Computed values

compound	space group	system	measured	method	result
SiO2	P6_322	uniaxially strained by +2.4% along [0001]	unstrained SiO2 (P42/mnm): optical gap = 8.75 eV (single crystal, 290 K, optical absorption threshold)	DFT-HSE06	calculated smallest direct gap 7.312 eV; energy relative to the unstrained cell 6.477 meV/atom; uniaxial stress, positive in tension 5.506 GPa
Mg3Zr2TiN6	C2/m	-	-	TASK	calculated smallest direct gap 2.080 eV
CdZn3Se4	P-4m2	-	CdZn3Se4 (alloy, F-43m): band gap = 2.46 eV (film, 15 K, photoluminescence)	DD-r²SCANH	calculated smallest direct gap 2.364 eV
NaCaLaBr6	P3	-	-	DFT-HSE06	calculated smallest direct gap 5.070 eV; shear modulus (Hill average) 13.38 GPa; Young's modulus (Hill average) 35.33 GPa; elastic constant C11 46.54 GPa; elastic constant C12 21.27 GPa; elastic constant C13 28.65 GPa